Calculated properties

* rutile ZnF2 (P42/mnm): PBEsol+D3 V/N 11.4 Å³ per atom [lab value: volume = 11.56 Å³/atom (293 K, diffraction)]
* MgSiN₂ (R3m), biaxially strained by +1.5% in the (0001) plane: rSCAN V/N 11.0 Å³ per atom
* Co₆CuSn₄ (R3̄m): GGA-PBE V/N 14.9 Å³ per atom
* NiCoB2 (Pmn21): PET-OMat-S (machine-learned potential) V/N 7.9 Å³ per atom
* CuMnP (P4/nmm), -1.2% [100] uniaxial strain: MACE-MPA-0 (machine-learned potential) V/N 11.6 Å³ per atom
* Nb₂WCrN₄ (Amm2), biaxially strained by -1% in the (001) plane: GGA-PBEsol V/N 9.8 Å³ per atom
* ScAgF4 (R-3m): GGA-PBE V/N 13.7 Å³ per atom
* Sr2CaO3 (P-3m1), -2.4% biaxial strain in the (0001) plane: SevenNet-0 (machine-learned potential) V/N 15.9 Å³ per atom
* BAlN₂ (C2): SevenNet-0 (machine-learned potential) V/N 9.2 Å³ per atom
* Ca₂AgGe (P4/mmm): PBE+D3 V/N 24.0 Å³ per atom
* zincblende SiGe: r2SCAN meta-GGA V/N 21.3 Å³ per atom
* 1T-HfSe2 (P-3m1), at 2 GPa: PET-OMat-S+D3(BJ) (machine-learned potential) V/N 23.2 Å³ per atom
* Ag7Cd (Cmmm), +2% biaxial strain in the (010) plane: GGA-PBEsol V/N 17.1 Å³ per atom
* ZnS (P6₃mc), initial symmetry P63mc, configuration 1: GGA-PBE V/N 20.5 Å³ per atom [lab value: ZnS (16-layer polytype, P63mc): volume = 19.78 Å³/atom (diffraction)]
* Ru₃Co₆Cu₅ (P3m1), +0.5% [0001] uniaxial strain: PET-OMat-S (machine-learned potential) V/N 12.0 Å³ per atom
* In₃BP₂As₂ (Cm): PET-MAD-S 1.6 (machine-learned potential) V/N 22.8 Å³ per atom